the sodium potassium bromide NaK$_2$Br$_3$ (I4/mmm) was studied in DFT (LDA), where its elastic Debye temperature θ$_D$ equals 199.9 K.
Ag$_2$AlBSe$_4$ (I$\bar{4}$) was studied in DD-r2SCANH, where its computed electronic band gap equals 2.71 eV.
Ge$_2$SeTe (Pmm2) was studied in WC, where its ΔE$_f$ equals -0.16 eV/atom.
Within MACE-MPA-0 (machine-learned potential), the sodium manganese antimonide NaMnSb (P4/nmm) (remark: not the ground state) is found to have a ΔE$_f$ of -0.05 eV/atom.
CdZnS2 (R3m) was studied in DFT (PBEsol), where its min. optical phonon freq. at Γ (imag. as negative) equals 35.02 cm-1 and its phonon thermal conductivity κ$_{ph}$ in the plane normal to c at room temperature equals 8.318 W m⁻¹ K⁻¹.
intermetallic Nb$_6$PdAu (Pm$\bar{3}$) was studied in PET-OMAD-S (machine-learned potential), where its S-wave velocity of the polycrystalline material equals 2.440 km/s and its elastic Debye temperature θ$_D$ equals 316.7 K.
Na2PdH6 (Fm-3m) (+3% uniaxial strain along [001]) was studied in DFT (PBEsol), where its cell volume per atom equals 10.7 Å³/atom.
Within PET-MAD-S 1.6 (machine-learned potential), the magnesium mercury sulfide MgHgS$_2$ (P3m1) is found to have a ΔE$_f$ of -0.94 eV/atom.
PtSi$_4$C$_4$Sn (P3m1) ((11$\bar{2}$0) biaxial strain, ε = +1.5%) was studied in DFT (r2SCAN) (remark: without LO-TO splitting), where its ω$_{max}$(Γ) equals 883 cm-1.
the calcium manganese oxide Ca$_2$MnO$_3$ (Immm) was studied in BLYP, where its total magnetic moment per atom equals 0.00 Bohr magnetons per atom.
Na$_2$Li$_4$AcScP$_4$ (C2/m) was studied in DFT (PBEsol), where its hole effective mass (harmonic mean over directions) equals 0.362 mₑ, its G$_{Hill}$ equals 40.48 GPa, its VRH-averaged elastic modulus E equals 95.38 GPa, its highest Γ-point phonon frequency of the simulation cell equals 472.3 cm-1, its mixing enthalpy with respect to P$\bar{3}$m1 NaLi$_2$AcP$_2$ and P$\bar{3}$m1 NaLi$_2$ScP$_2$ equals 52.93 meV atom⁻¹ and its Hill-averaged Poisson ratio equals 0.178.
the hafnium palladium platinum germanide Hf$_4$PdPt$_3$Ge$_4$ (P$\bar{4}$3m) was studied in OFR2, where its cell volume per atom equals 18.8 Å³/atom.
the strontium calcium silver germanide SrCa$_3$Ag$_6$Ge$_2$ (R3m) was studied in N12 (remark: doubtful: it relaxed to a cell whose proportions differ from the given one's by over 8%), where its density of electronic states g(E) within roughly 0.4 eV on either side of the Fermi level equals 0.541 states/eV per atom.
Within r2SCAN+rVV10, ScAuCo4 (F-43m) is found to have a total magnetic moment per atom of 1.06 Bohr magnetons per atom.
Within DFT (LDA), Ba$_2$Zn$_2$OSe$_2$F$_2$ (I4/mmm) is found to have a min. optical phonon freq. at Γ (imag. as negative) of 80.31 cm-1.
Within PET-OMat-S (machine-learned potential), Nb2Cu (I4/mcm) is found to have a cell volume per atom of 16.3 Å³/atom.
Within PET-OMAD-S (machine-learned potential), B$_2$NP (P3m1) is found to have a G$_{Hill}$ of 161.4 GPa, a VRH-averaged elastic modulus E of 386.8 GPa, an elastic constant C$_{11}$ of 378.5 GPa, an elastic constant C$_{12}$ of 83.32 GPa, an elastic constant C$_{13}$ of 108.8 GPa and an elastic constant C$_{33}$ of 618.4 GPa.
Ge$_2$Sn$_2$S$_3$Se (Cm) was studied in SevenNet-l3i5 (machine-learned potential), where its G$_{Hill}$ equals 14.11 GPa, its VRH-averaged elastic modulus E equals 37.00 GPa, its Hill-averaged Poisson ratio equals 0.311, its longitudinal wave velocity of the polycrystalline aggregate equals 3.295 km/s, its S-wave velocity of the polycrystalline material equals 1.724 km/s and its elastic Debye temperature θ$_D$ equals 198.0 K.
the cesium mercury indium chloride CsHgInCl$_6$ (P312) was studied in DFT (r2SCAN), where its a-axis lattice constant equals 6.782 Å, its lattice constant c equals 7.827 Å, its density equals 3.520 g/cc and its average distance from each atom to its closest neighbor equals 2.661 Å.
In experiments on MgO2 (Pa-3), the optical gap is 4.41 eV (nanostructure, UV-Vis absorption). pyrite-type MgO$_2$ (uniaxially strained by -3% along [001]) was studied in DFT (r2SCAN), where its computed electronic band gap equals 4.65 eV.
Within DFT (r2SCAN), intermetallic Mg$_2$Pd (I4/mmm) is found to have a density of electronic states g(E) within roughly 0.2 eV on either side of the Fermi level of 0.351 states/eV per atom, a mean Fermi speed of 9.089 10⁵ m/s, a Drude plasma energy ħω_p averaged over directions of 7.231 eV, an ω$_p$ (basal plane) of 7.440 eV, a ħω_p,c of 6.795 eV and a direction-averaged ρλ of 9.930 10⁻¹⁶ Ω m².
CaB$_2$TiO$_6$ (R$\bar{3}$c) was studied in DFT (PBEsol), where its bulk modulus K equals 127 GPa.
intermetallic ScPd$_4$ZnGa$_2$ (P4/mmm) was studied in PBEsol+DMFT, where its highest long-lived on-site d-electron moment in the paramagnetic (PM) phase equals 0.009 Bohr magnetons, its maximum short-time (τ = 0) d-shell moment equals 0.706 Bohr magnetons and its quasiparticle mass enhancement factor m*/m$_b$ equals 1.013.
Within DFT (LDA), MgCrCl6 (R-3) is found to have a total magnetic moment per atom of 0.25 Bohr magnetons per atom.